DFT results

AgPt2YO4 (space group I4/mmm) by DFT-PBE → volume 13.5 Å³ per atom
rhombohedral Cd2 Pb2 S5 Sn1 (space group R3m) by DFT-PBEsol → volume 22.7 Å³ per atom
marcasite-type ruthenium diphosphide by DFT-PBE → volume 14.8 Å³ per atom; vs observed: volume = 14.42 Å³/atom (diffraction)
tetragonal O6 Pb2 Ta1 Y1 (space group P4/mmm), at 12 GPa by DFT-PBE → volume 14.0 Å³ per atom